DFT results

Experimentally, Cs2MgCl4 (Pnma) has a volume of 34.72 Å³/atom (diffraction). With PET-OMAD-S (machine-learned potential), we obtain for Cs$_{2}$MgCl$_{4}$ (space group I4/mmm) a volume of 30.4 Å³/atom.
Calculations on SrPb2Bi (space group P4/mmm) (+1.6% biaxial strain in the (110) plane) with sX-LDA yield a mean Fermi velocity of 6.580 10⁵ m/s.
Calculations on Zr$_{2}$PdAuCu$_{2}$In$_{2}$ (space group P$\bar{4}$m2) with HSE06 yield a calculated band gap of 0.00 eV.
With PBEsol, we obtain for Pb$_{3}$Se$_{4}$ (space group C2/m) a lowest optical phonon at the zone centre (negative if imaginary) of 38.57 cm⁻¹.
Calculations on LaRu2Cu2C (space group P4/mmm) with r²SCAN-L (remark: doubtful: it includes the strain energy of another functional's geometry) yield a formation energy of -0.14 eV/atom.
With MACE-MPA-0 (machine-learned potential), we obtain for Hf$_{3}$C (space group Immm) (keeping the Ti$_{3}$C lattice) a lowest optical phonon at the zone centre (negative if imaginary) of 76.94 cm⁻¹.
Calculations on ZrRhNiCu (space group Pmmm) with PET-OMAD-S (machine-learned potential) yield a volume of 13.8 Å³/atom.
With r2SCAN, we obtain for TiCuIn (space group P6$_{3}$mc) (keeping the HfCuIn lattice) (remark: without LO-TO splitting) a highest zone-center phonon of 209 cm-1.
Calculations on SbNbO$_{4}$ (space group P2$_{1}$/c) with r2SCAN yield a highest zone-centre vibration of the computed cell of 892.9 cm⁻¹.
With LDA, we obtain for Ga2Al3P4As (space group Imm2) (+2.4% biaxial strain in the (010) plane, other dimensions held) an energy relative to the unstrained cell of 14.44 meV/atom and a mean in-plane stress, positive in tension of 4.575 GPa.
With r2SCAN, we obtain for strontium hexafluorozirconate (space group Fm$\bar{3}$m) (remark: without LO-TO splitting) a highest zone-center phonon of 621 cm-1.
With PBEsol, we obtain for Ba$_{2}$Mg$_{2}$P$_{2}$O (space group I4/mmm) a bulk modulus of 46 GPa.
With PBEsol, we obtain for Cd$_{2}$Sn$_{2}$S$_{3}$Se (space group Cm) a lowest optical phonon at the zone centre (negative if imaginary) of 56.99 cm⁻¹.
With HSE06, we obtain for CdHg$_{3}$Te$_{4}$ (space group R3m) (P = 1.5 GPa) a volume of 34.1 Å³/atom.
With SCAN, we obtain for FeB-type hafnium monosilicide (space group Pnma) a calculated band gap of 0.00 eV.
Calculations on Ge2SSeTe2 (space group P3m1, No. 156) with HSE06+D3(BJ) yield a density of states within about 0.4 eV of the Fermi level of 0.374 states/eV per atom.